Computed values

DFT-HSE06 run on RuAl2 [Fddd] finished: calculated energy gap = 0.59 eV [measured: band gap 0.3 eV (polycrystal, 95% dense, Arrhenius fit of resistivity above 500 K)]
DFT-r2SCAN run on Sc₂Te₂S [C2/c] finished: calculated energy gap = 0.17 eV
DD-r2SCANH run on SnCs₂ClBr₅ [I4mm], fixed Cs₂GeClBr₅ cell finished: calculated energy gap = 4.18 eV
DFT-HSE06 run on Sn₂Ni₃Cu₃ [Fmmm], (100) biaxial strain, ε = +1.5% finished: calculated energy gap = 0.00 eV